First-principles data

crystal  space group  case  method  remark  result  experimental value
WSi  P4/nmm, no. 129  -  DFT (PBEsol)  -  volume 13.9 Å³ per atom  -
Ca3Al2Se6  R3, no. 146  -  BLYP  -  volume 31.3 Å³ per atom  -
2H-SiC  P63mc, no. 186  [1-100]–[11-20] shear strain: +3%  hybrid DFT (HSE06)  -  calculated smallest direct gap 5.030 eV  unstrained SiC (3C, F-43m): smallest direct gap = 6.0 eV (298 K)
KAlSbH  R3m, no. 160  -  PET-MAD-S 1.6 (machine-learned potential)  without LO-TO splitting  highest zone-center phonon 1596 cm⁻¹  -
BaCdO2  R-3m, no. 166  -  DFT (PBEsol)  -  Poisson's ratio (Hill average) 0.425; longitudinal speed of sound in a polycrystal 4.112 km/s  -
ScAl4Sb3P2  P1, no. 1  -  TASK  -  hole mass (harmonic mean over directions) 0.724 m_e  -
K2HgSnSe4  I-42m, no. 121  under 2 GPa  LC-ωPBE  -  calculated smallest direct gap 7.143 eV  -
BaAgO4  P-1, no. 2  -  DFT (PBEsol)  doubtful: it relaxed to a cell whose proportions differ from the given one's by over 8%  mean electronic relative permittivity 6.749; long-wavelength refractive index (mean over directions) 2.598  -
cubic BAs  F-43m, no. 216  [110]–[001] shear strain: +3.38%  GFN1-xTB (tight binding)  -  calculated band gap 1.08 eV  unstrained BAs (zincblende, F-43m): band gap = 1.83 eV (single crystal, UV-Vis transmission)
VInSbF6  P3, no. 143  -  MACE-MPA-0 (machine-learned potential)  -  lowest optical phonon at the zone centre (negative if imaginary) 70.00 cm⁻¹  -
Au2Ag2SnSb  R3m, no. 160  -  PET-OMAD-S (machine-learned potential)  -  elastic constant C44 10.18 GPa; Poisson's ratio (Hill average) 0.459; longitudinal speed of sound in a polycrystal 2.922 km/s; transverse speed of sound in a polycrystal 0.807 km/s; elastic Debye temperature 97.79 K  -
Ba3PtN  Pm-3m  -  optB88-vdW  -  density of states within about 0.2 eV of the Fermi level 0.602 states/eV per atom  -
BaPtPb3  I4mm, no. 107  -  DFT (r2SCAN)  -  volume 30.0 Å³ per atom  -
K3RbBr4  Cmmm, no. 65  -  PET-MAD-S 1.6+D3(BJ) (machine-learned potential)  -  formation energy -2.16 eV per atom  -
SrMg2Sn2  I4/mmm, no. 139  -  hybrid DFT (HSE06)  -  bulk modulus 31 GPa  -
LiCaAs  P-6m2, no. 187  -  PBE0@PBE  -  calculated smallest direct gap 2.575 eV  -
w-BN  P63mc  -1% biaxial strain in the (11-20) plane  non-SCC DFTB (tight binding)  -  energy relative to the unstrained cell 2.981 meV/atom; mean in-plane stress, positive in tension -7.706 GPa  -
zinc-blende CdTe  -  [001]–[110] shear strain: +3%  PET-OMat-S (machine-learned potential)  without LO-TO splitting  highest zone-center phonon 131 cm⁻¹  unstrained CdTe (F-43m): highest zone-centre phonon = 141 cm⁻¹ (Raman scattering)
Ga3Al2BAs6  P3m1  +1.6% biaxial strain in the (0001) plane  hybrid DFT (HSE06)  -  volume 21.9 Å³ per atom  -
InAl3Sb4  Cm  -  DFT (r2SCAN)  -  mean distance from the Al site to its 4 nearest neighbours 2.685 Å  -
Ti6Nb2CN  Fm-3m, no. 225  -  PET-OMat-S (machine-learned potential)  -  volume 14.9 Å³ per atom  -
gamma-GaSe  -  uniaxial strain ∥ [1-100]: -2%  rVV10  -  volume 25.4 Å³ per atom  unstrained GaSe (P63/mmc): volume = 24.13 Å³/atom (diffraction)
delta-Al3Ni2  -  [0001]–[11-20] shear strain: +2.25%  DFT (r2SCAN)  without LO-TO splitting  highest zone-center phonon 390 cm⁻¹  -
ReSSe  F-43m, no. 216  -  DFT (PBEsol)  -  hole mass (harmonic mean over directions) 0.526 m_e; shear modulus (Hill average) 56.10 GPa; Young's modulus (Hill average) 140.7 GPa; elastic constant C11 155.1 GPa; elastic constant C12 65.18 GPa; elastic constant C44 65.03 GPa  -